First-principles data

At the Tersoff (force field) level, GeSi₇ in P4̄3m, No. 215 (uniaxial strain ∥ [111]: -1%) (remark: without LO-TO splitting) shows a highest Γ-point phonon frequency of 535 cm⁻¹. At the r2SCAN level, a two-dimensional structure of InGaSSe (under an in-plane biaxial strain of -0.5%) shows an average nearest-neighbor distance of 2.444 Å, a vertical height h between the lowest and highest atoms of 5.186 Å, a distance from sulfur to the closest atom in its first coordination shell of 2.351 Å and a first-shell S bond distance (max.) of 2.551 Å. According to PET-MAD-S 1.6 (machine-learned potential), Ti₂CO₂ in I4̄m2, No. 119 (uniaxial strain ∥ [100]: +2%) has a lowest ω_opt(Γ) (< 0 if imaginary) of 164.8 cm⁻¹. At the MACE-MPA-0 (machine-learned potential) level, Fe₄Co₃Pt in P4/mmm, No. 123 shows a formation enthalpy of -0.06 eV per atom. At the MACE-MPA-0 (machine-learned potential) level, MnFe6Ni in P4/mmm shows a bulk modulus K of 160 GPa. According to PBEsol, CdZnSc₄O₈ in F4̄3m, No. 216 (sheared by +3% between the [110] and [001] axes) has a harmonic average of the effective mass of holes over crystal directions of 0.956 m_e, a ΔE vs. the undeformed cell of 2.743 meV per atom and a shear stress τ of 2.376 GPa. At the PBEsol level, TaWRu in P3m1, No. 156 shows a density of states within about 0.2 eV of the Fermi energy of 0.983 states/eV per atom and a Fermi velocity averaged over the Fermi surface of 4.369 10⁵ m/s. At the r2SCAN level, Zr₃CN in R3̄, No. 148 (uniaxial strain ∥ [0001]: +0.8%) shows a density of states within about 0.2 eV of the Fermi energy of 0.687 states/eV per atom, a ΔE vs. the undeformed cell of 0.850 meV per atom and a uniaxial stress σ (positive in tension) of 2.358 GPa. According to AM05, ScAlO₃ in R32, No. 155 has a calculated minimum vertical band gap of 4.269 eV. At the rigid-ion Morse (force field) level, tetragonal BaTiO₃ (uniaxial strain ∥ [100]: +1%) (remark: doubtful) shows a volume per atom of 12.9 Å³/atom. Experiment gives unstrained BaTiO3 (P4mm) a volume of 12.86 Å³/atom (diffraction). At the GFN1-xTB (tight binding) level, WMoS₂Se₂ in P3m1, No. 156 (-3.6% biaxial strain parallel to (0001)) (remark: doubtful: it relaxed to a cell whose proportions differ from the given one's by over 8%) shows a ΔE vs. the undeformed cell of 29.85 meV per atom and an average of the two in-plane principal stresses (tension taken as positive) of -7.812 GPa. According to PBE, TlSe in P6₃/mmc, No. 194 (starting model isostructural with NiAs) has a density of states within about 0.2 eV of the Fermi energy of 0.359 states/eV per atom and a ΔE relative to I4/mcm of 39.35 meV per atom. At the PBE+D3(BJ) level, TaTi₃Se₈ in P3̄m1, No. 164 (+2.4% biaxial strain parallel to (0001)) shows a volume per atom of 21.4 Å³/atom. According to PBEsol, ScInAl2N4 in I-4 (+1.2% uniaxial strain along [001]) (remark: without LO-TO splitting) has a highest Γ-point phonon frequency of 669 cm⁻¹. At the r²SCAN+rVV10 level, GdYbAl2O6 in P-3m1 (at 2.5 GPa) (remark: 4f moments left out) shows a largest atomic spin magnetic moment of 6.740 μB. According to PBE, MgZn₃Cd₂O₆ in Cm, No. 8 (+2% (100) biaxial strain, out-of-plane dimension fixed) (remark: doubtful) has a ΔE vs. the undeformed cell of 7.528 meV per atom. According to PBEsol, Zr₃N₂O₃ in Cmc2₁, No. 36 (+2.25% (001) biaxial strain, out-of-plane dimension fixed) has a ΔE vs. the undeformed cell of 18.94 meV per atom and an average of the two in-plane principal stresses (tension taken as positive) of 9.169 GPa. At the r²SCAN+rVV10 level, GeC in Imm2, No. 44 (remark: doubtful: it includes the strain energy of another functional's geometry) shows a formation enthalpy of 0.79 eV per atom. At the PBE+D3(BJ) level, SiIn in P6₃mc, No. 186 (remark: doubtful: it includes the strain energy of another functional's geometry) shows a formation enthalpy of 0.52 eV per atom. According to PBEsol, Ba₂RuSnO₆ in P4/mmm, No. 123 (-1% biaxial strain parallel to (001)) has a volume per atom of 13.1 Å³/atom. According to r2SCAN, Ti₂Ni₂GeSi₃ in Pm, No. 6 (remark: doubtful: it includes the strain energy of another functional's geometry) has a formation enthalpy of -0.39 eV per atom. At the PBEsol level, CaZn₂P₂ in P3̄m1, No. 164 shows a cell length a of 3.988 Å, a unit-cell edge length c of 6.734 Å, a crystallographic density D_x of 4.168 g cm⁻³ and an average nearest-neighbor distance of 2.507 Å. As measured, it has a = 4.038, c = 6.836 Å (CaAl2Si2 type, X-ray diffraction). According to PBE0@PBE, a two-dimensional structure of MoSSe (under an in-plane biaxial strain of -2%) has a CBM depth below vacuum of 3.20 eV. According to AM05, Ga₃AlPSb₃ in Cm, No. 8 has a formation enthalpy of -0.17 eV per atom.